Calculated properties

We ran PBE on Cu2CaO3 (Pmmn, No. 59) and found that its formation energy per atom is -1.4 eV per atom.
When BaBeBF7 (P2_1, No. 4) is calculated with PBE, the formation energy per atom is -3.3 eV per atom.
We ran r2SCAN on TcTiPb2O6 (Pma2, No. 28) and found that its formation energy per atom is -2.0 eV per atom.
When Ca5IrHg2 (Fmmm) is calculated with r2SCAN, the formation energy per atom is -0.5 eV per atom.
We ran r2SCAN+U on V5O12 (Imm2, No. 44) and found that its formation energy per atom is -2.2 eV per atom.
When MnTaGe (P-62m, No. 189) is calculated with PBE, the formation energy per atom is -0.3 eV per atom.
When ordered LiBr0.2Cl0.8 (R-3m, No. 166) is calculated with PBE, the formation energy per atom is -1.8 eV per atom.
We ran r2SCAN on Ir2Os2Li (P6_3/mmc, No. 194) and found that its formation energy per atom is -0.1 eV per atom.
We ran PBE on Os5Zr4Si3 (Amm2, No. 38) and found that its formation energy per atom is -0.5 eV per atom.
When Cr2YSi2 (I4/mmm, No. 139) is calculated with PBE, the formation energy per atom is -0.5 eV per atom.
We ran r2SCAN+U+rVV10 on MnKO2 (Pnma, No. 62) and found that its formation energy per atom is -2.0 eV per atom.
We ran r2SCAN on Os2ZrB (Pm-3m, No. 221) and found that its formation energy per atom is 0.2 eV per atom.
We ran r2SCAN on HgBa2As2 (Cmc2_1, No. 36) and found that its formation energy per atom is -1.1 eV per atom.
When KErSe2 (R-3m) is calculated with PBE, the formation energy per atom is -1.8 eV per atom.
When BiZn2BaP (Pnma, No. 62) is calculated with r2SCAN, the formation energy per atom is -0.7 eV per atom.
When RuPb2I6 (P2_1/c, No. 14) is calculated with r2SCAN+rVV10, the formation energy per atom is -0.5 eV per atom.
When CdLiP (R-3m, No. 166) is calculated with r2SCAN, the formation energy per atom is -0.5 eV per atom.
When MgB12S6 (R-3m, No. 166) (spin-unpolarized) is calculated with PBE, the formation energy per atom is -0.3 eV per atom.
We ran r2SCAN+rVV10 on YKO2 (R-3m, No. 166) and found that its formation energy per atom is -3.1 eV per atom.
We ran HSE06 on ZnPb2F6 (P-3m1, No. 164) and found that its formation energy per atom is -2.4 eV per atom.
When NiP2 (P21/c) is calculated with r2SCAN, the formation energy per atom is -0.3 eV per atom. When NiP2 (C2/c) is measured, the formation enthalpy is -40 kcal/mol (298 K).
When Pb2PoBr2 (R-3m, No. 166) is calculated with rev-vdW-DF2, the formation energy per atom is -0.6 eV per atom.
When perovskite sodium magnesium fluoride (Pnma, No. 62) is calculated with r2SCAN+rVV10, the formation energy per atom is -3.6 eV per atom. In the lab, it shows a formation enthalpy of -1716 kJ/mol (298 K).
We ran r2SCAN on Be9B40 (P1) and found that its formation energy per atom is -0.1 eV per atom.